First-principles data

| Compound | Symmetry | System | Method | Remark | Result | experiment |
|---|---|---|---|---|---|---|
| CaCu₃ | R3̄m, rhombohedral | (112̄0)-oriented surface, 8.2 Å thick layer | MVS | - | work function Φ 3.67 eV | - |
| Co₂AlGe₂ | P3̄m1, trigonal | (0001)-oriented surface, 14.1 Å thick layer | r2SCAN | - | surface energy σ 1.11 J m-2 | - |
| IrBiSb | P2₁/c, monoclinic | (1 0 0)-oriented surface, 6.1 Å thick layer | rev-vdW-DF2 | doubtful: it includes the strain energy of another functional's geometry | surface energy σ 0.97 J m-2 | - |
| Fr₄AuBr₃ | Cmmm, orthorhombic | Zn_{Au} center, site fraction 1/4 | PBEsol | - | calculated max. energy gap near EF 2.714 eV; calculated energy gap between occupied and unoccupied states 0.000 eV | - |
| SrMgNiGa | R3m, rhombohedral | Ni_{Mg}⁰ center, 32-site supercell, all Δμ = 0 relative to the elemental phases | PBEsol | - | formation energy 0.16 eV | - |
| LiSrBi | P4/nmm, tetragonal | (1 0 0)-oriented surface, 9.6 Å thick layer | PBEsol+D3(BJ) | - | valence band maximum below the vacuum level 3.26 eV | - |
| CrCo₄Ga₃ | P4/mmm, tetragonal | Sn_{Ga} center (14-fold site), dopant: Sn, 16.7% | v2-sregTM | doubtful: the average over energy may be far from the value at the Fermi level itself, and can even change the other way | near-EF spin polarization 50.27 % | - |
| Ti3Cu2O | P4132 | Mn substituting for Cu, 1 in 8 | LDA | doubtful: it includes the strain energy of another functional's geometry | energy of substitution 0.80 eV | - |
| Ta2MoCrN4 | P-6m2 | (11-20) surface, 5.7 Å film | HSE06 | - | DOS near EF (about ±0.2 eV) 0.211 states/eV per atom; near-EF spin polarization 8.25 % | - |
| Ca₂MnI₆ | - | atomically thin sheet | PBEsol | - | EA 3.98 eV | - |
| Na₂Te₃Mo₃O₁₆ | C2, monoclinic | - | r2SCAN-L | - | calculated max. energy gap near EF 2.614 eV; calculated energy gap between occupied and unoccupied states 2.614 eV | band gap 2.95 eV |
| ordered AgTe₀.₅S₁.₅ | Cc, monoclinic | (0 1 0)-oriented surface, 11.4 Å thick layer | PBEsol | - | calculated band gap 1.31 eV | - |